formula	space group	system	functional	result	experiment
wurtzite InAs	P63mc	+0.8% uniaxial strain along [0001]	HSE06	calculated Eg (direct) 0.385 eV	InAs (wurtzite, P63mc): band gap 0.48 eV (nanostructure, 10 K, polarized photocurrent spectroscopy)
AgAu₂TeSe₃I	Cm	-	r2SCAN+SOC	calculated energy band gap 0.79 eV	-
GaAl4N5	I4/m	-	GW (G₀W₀@r2SCAN)	calculated Eg (direct) 5.638 eV	-
RbKLiRhH6	P3m1	-	r2SCAN	average volume per atom 14.5 Å^3/atom	-